PuNi3 (space group Pm-3m) / DFT (PBEsol) / average band velocity magnitude at E_F: 0.931 10⁵ m/s / Hill-averaged shear modulus G_H: 46.65 GPa / VRH-averaged elastic modulus E: 127.7 GPa / elastic constant C11: 223.5 GPa / elastic constant C12: 131.9 GPa / elastic constant C44: 47.22 GPa
wolframite-type magnesium tungstate (space group P2/c, No. 13), -1% uniaxial strain parallel to [010] / HSE06 hybrid DFT / lattice constant a: 4.706 Å / b lattice parameter: 5.627 Å / lattice constant c: 4.939 Å / volumetric mass density: 6.912 g/cm^3 / average nearest-neighbour interatomic distance: 1.871 Å / min. W–1NN distance: 1.788 Å [expt.: MgWO4 (wolframite, P2/c): a = 4.689, b = 5.675, c = 4.928 Å (powder x-ray diffraction, on the paper's own axes); unstrained MgWO4 (P2/c): density = 6.89 g/cm³]
monoclinic C16H24Cl4CuN2 (space group C2, No. 5) / r2SCAN+D3(BJ) / volume per atom: 10.5 Å^3/atom [expt.: volume = 11.23 Å³/atom (293 K, diffraction)]
tetragonal VMoCo8 (space group P4/m, No. 83) / DFT (PBEsol) / net spin moment: 0.72 Bohr magnetons per atom
tetragonal FePd2Ni5 (space group I4/mmm, No. 139) / r2SCAN+rVV10 / electronic density of states near the Fermi level (within about 0.2 eV): 0.707 states/eV per atom / spin polarisation near the Fermi level: -54.97 % / maximum local spin moment: 3.143 μB
CH3I (space group P21/c) / rVV10 / E_form: -0.22 eV atom⁻¹
tetragonal CaAc2O4 (space group I4/mmm, No. 139) / SevenNet-0 (machine-learned potential) (remark: without LO-TO splitting) / maximum zone-center phonon frequency (no LO-TO splitting): 553 cm⁻¹
tetragonal VCr7 (space group I4/mmm, No. 139), pressure: 2 GPa / HISS / volume per atom: 11.1 Å^3/atom
orthorhombic V2RhPt (space group Cmmm, No. 65) / DFT (PBEsol) / volume per atom: 13.6 Å^3/atom
hexagonal Na3LiB4C4 (space group P-6m2, No. 187) / DFT (PBEsol) / volume per atom: 9.1 Å^3/atom
monoclinic LiH3NBr (space group P21, No. 4) / DFT-LDA / calculated direct gap E_g,dir: 4.253 eV
NiAgCuAl (space group Pmmm), +3% biaxial strain in the (001) plane / LAK / electronic density of states near the Fermi level (within about 0.2 eV): 0.419 states/eV per atom / average band velocity magnitude at E_F: 5.974 10⁵ m/s
hexagonal Mn3Si (trimanganese silicide) (space group P63/mmc, No. 194), with the lattice vectors of Mn3Ge / HSE06 hybrid DFT / electronic density of states near the Fermi level (within about 0.2 eV): 0.354 states/eV per atom / spin polarisation near the Fermi level: -2.25 % / maximum local spin moment: 3.417 μB [expt.: unstrained Mn3Si (D0_3, Fm-3m): ordered moment = 0.19 μB (for Mn, 4.2 K, B/D sites)]
AsSeCl (space group P21/m) / vdW-DF2 / calculated band gap: 1.00 eV
hexagonal MoFe5 (space group P-62m, No. 189) / r2SCAN meta-GGA (remark: doubtful) / electronic density of states near the Fermi level (within about 0.2 eV): 1.128 states/eV per atom / spin polarisation near the Fermi level: -43.73 % / maximum local spin moment: 2.196 μB
Au4Sn (space group I4/m) / HISS+SOC / electronic density of states near the Fermi level (within about 0.2 eV): 0.222 states/eV per atom
tetragonal NbNO5 (space group P4/nmm, No. 129) / rSCAN / average electron effective mass: 0.82 mₑ
orthorhombic VW3O8 (space group Imm2, No. 44) / r2SCAN meta-GGA / calculated band gap: 0.00 eV
ZnGeO3 (space group P21/m) / DFT-LDA (remark: doubtful: it includes the strain energy of another functional's geometry) / E_form: -1.79 eV atom⁻¹
rhombohedral Ni2AgAl4 (space group R-3m, No. 166) / EAM (force field) / volume per atom: 17.8 Å^3/atom
cubic Sc2Ti2O7 (space group Fd-3m, No. 227) / MACE-MPA-0 (machine-learned potential) / E_form: -3.34 eV atom⁻¹
orthorhombic Ca2GeO4 (calcium orthogermanate) (space group Ama2, No. 40), with the lattice vectors of Sr2GeO4 / r2SCAN meta-GGA (remark: doubtful: the result may have an error that comes from the set-up or the analysis) / mean distance between the Ca site and its first-shell neighbors: 2.517 Å
CsKPdSi2 (space group P-6m2) / DFT (PBEsol) / Hill-averaged shear modulus G_H: 8.53 GPa / VRH-averaged elastic modulus E: 22.44 GPa / Voigt-Reuss-Hill Poisson ratio ν_VRH: 0.316
UCo2Si2 (space group Fmmm) / r2SCAN-L / calculated band gap: 0.00 eV
orthorhombic Co5Ni (space group Cmmm, No. 65) / HSEsol / net spin moment: 1.72 Bohr magnetons per atom
trigonal GaAl5P5As (space group P3m1, No. 156), -1.2% biaxial strain parallel to (0001) / DFT (PBEsol) / average electron effective mass: 0.32 mₑ
Sn3Sc2Se3Te3 (space group C2/m) / HSE06 hybrid DFT (remark: doubtful: the gap is so narrow that the bands may be crossed or inverted) / calculated direct gap E_g,dir: 0.688 eV
cubic Gd3SnN (space group Pm-3m, No. 221) / MACE-MPA-0 (machine-learned potential) / Hill-averaged shear modulus G_H: 49.98 GPa / VRH-averaged elastic modulus E: 125.9 GPa / elastic constant C11: 151.6 GPa / elastic constant C12: 55.01 GPa / elastic constant C44: 51.14 GPa / Voigt-Reuss-Hill Poisson ratio ν_VRH: 0.259
tetragonal MnCo2Tl3 (space group P4/mmm, No. 123) / DFT (PBEsol) / net spin moment: 0.79 Bohr magnetons per atom
MoB3 (space group R-3m) / SevenNet-0 (machine-learned potential) / Hill-averaged shear modulus G_H: 109.8 GPa / VRH-averaged elastic modulus E: 290.5 GPa / elastic constant C11: 465.9 GPa / elastic constant C12: 233.4 GPa / elastic constant C13: 187.2 GPa / elastic constant C33: 356.9 GPa
ZrTiSe2S2 (space group P2/m) / HSE06+D3 / calculated direct gap E_g,dir: 0.887 eV
rhombohedral TaNb5N6 (space group R3, No. 146) / DFT (PBEsol) / volume per atom: 12.9 Å^3/atom